formula & symmetry & case & functional & volume [Å3/atom] & measured \\
\hline
D019 Fe3Sn & P63/mmc & - & PET-OMat-S (machine-learned potential) & 13.9 & volume = 13.98 Å³/atom (diffraction) \\
ordered In0.25Al0.75As0.25P0.25Sb0.5 & Cm & - & PET-MAD-S 1.6 (machine-learned potential) & 26.7 & - \\
Ti3Ga2 & R-3m & - & DFT (r2SCAN) & 16.1 & - \\
SnPd2Ca & C2/m & - & hybrid DFT (HSE06) & 21.4 & - \\
MoYN3 & Cmcm & - & AM05 & 13.2 & - \\
SrHfO3 & Cmcm & +2% biaxial strain in the (001) plane & PET-MAD-S 1.6+D3(BJ) (machine-learned potential) & 13.9 & - \\
Mo2WTaP4 & Fmm2 & - & DFT (LDA) & 14.3 & - \\
potassium bisulfide & P21/m & - & DFT (PBEsol) & 22.3 & - \\